α-diplatinum silicide (101) (slab thickness = 9.9 Å) was studied in revPBE, where its work function Φ equals 4.7 eV. Measurements on Pt2Si (I4/mmm) find a work function of 5.6 eV. Within DFT-LDA, the (0001) surface of FeRu3 (space group P63/mmc) (8.3 Å film) (remark: doubtful: it includes the strain energy of another functional's geometry) is found to have a surface energy of 3.2 J m-2. A thin (0001)-oriented layer of ordered Mg0.25Cd0.75 (~10 Å thick, outermost Mg replaced by Li) was studied in DFT (PBEsol) (remark: doubtful), where its DOS near E_F (about ±0.2 eV) equals 0.341 states/eV per atom. Na3Cl2I (space group P-3m1) was studied in DFT (PBE), where its m_h* (harmonic average over directions) equals 0.784 m_e, its Hill shear modulus equals 11.57 GPa, its VRH Young's modulus equals 29.15 GPa, its stiffness matrix element C11 equals 35.45 GPa and its stiffness matrix element C12 equals 12.81 GPa. Sn4SeSO6 (space group R3m, no. 160) was studied in DFT (PBEsol), where its CBM effective mass equals 0.27 m_e. Within rev-vdW-DF2, the O(i) (q = 0) defect in TaWTe4 (space group P-6m2, no. 187) (24-atom supercell, elemental reference states) is found to have a ΔE_f of -2.5 eV. I-copper tungsten sulfide (space group I-42m, no. 121) was studied in DFT (PBE) (remark: doubtful: it includes the strain energy of another functional's geometry), where its ΔE_f equals -0.4 eV per atom. S substituting for N (site 2 of 4) in Sc5AlN6 (space group P2/m) (1 in 12) was studied in DFT (r2SCAN), where its substitutional energy equals 1.9 eV. In2CO (11-20) (space group R3m, no. 160) (slab thickness = 5.5 Å) was studied in DFT (PBE), where its surface energy equals 0.9 J m-2. Within PW91, the (110) surface of MgO (space group Fm-3m) (6.0 Å film) is found to have a calculated E_g^dir of 1.995 eV. As measured, bulk MgO (Fm-3m) has a band gap of 7.77 eV (reflectance). The P(Si) defect (next to 4 Si) in GeSi2 (space group P3m1, no. 156) (sublattice concentration 1/36) was studied in r2SCAN+rVV10, where its substitutional energy equals 0.4 eV. Within PET-OMat-S (machine-learned potential), Mg3SbAs (space group Cmme, no. 67) is found to have a V/N of 27 Å³/atom.